We ran DFT-r2SCAN on BaAuO2 (Cmmm) and found that its θD from the mean sound velocity is 227.1 K.
We ran GAM on orthorhombic Mg3HgSe2Te2 (Amm2, no. 38) and found that its strong-absorption onset (α = 10 μm⁻¹) is 2.253 eV, its reflectivity at 589 nm is 24.75 %, its real part of the complex refractive index at 589 nm is 2.939, its extinction coefficient k at 589 nm is 0.326, its real part of the complex refractive index at 193 nm is 2.001 and its extinction coefficient k at 193 nm is 2.138.
When Co4NiVS8 (R3m) (+1% biaxial strain in the (0001) plane) is calculated with DFT-r2SCAN, the (0001) out-of-plane strain is -0.757 %.
We ran r2SCAN+rVV10 on orthorhombic Mg3MnO4 (Cmmm, no. 65) and found that its E_f is -2.7 eV atom⁻¹.
We ran PET-MAD-S 1.6+D3(BJ) (machine-learned potential) on AgCd2AlTe4 (I-42m) and found that its bulk elastic modulus is 44 GPa.
We ran DFT-PBEsol on rhombohedral Hf5W2 (R-3m, no. 166) (remark: without LO-TO splitting) and found that its highest optical phonon frequency at Γ is 156 1/cm.
We ran PET-OMat-S (machine-learned potential) on orthorhombic Cu2GeSe3 (+0.75% uniaxial strain parallel to [010]) and found that its mean atomic volume is 22 A^3/atom. Experiment gives unstrained Cu2GeSe3 (Cc) a volume of 21.48 Å³/atom (293 K, diffraction).
We ran rMGGAC on rhombohedral Ga3AlN3P (R3m, no. 160) and found that its electron effective mass m* is 0.21 m_e.
When monoclinic CdBH5 (C2/c, no. 15) (ε_biax = -1.5% in the (001) plane) is calculated with DFT-r2SCAN, the mean atomic volume is 10 A^3/atom.
We ran MACE-MPA-0+D3(BJ) (machine-learned potential) on rhombohedral InScZnO4 (R3m, no. 160) and found that its bulk elastic modulus is 139 GPa.
When cubic K2NaUCl6 (Fm-3m, no. 225) is calculated with CAM-B3LYP, the magnetization M is 0.3 μB/atom.
We ran GLLB-SC on ZnAl2O4 spinel (+3% [001]/[110] shear strain) (remark: doubtful) and found that its hole conductivity effective mass (directional harmonic mean) is 1.033 m_e.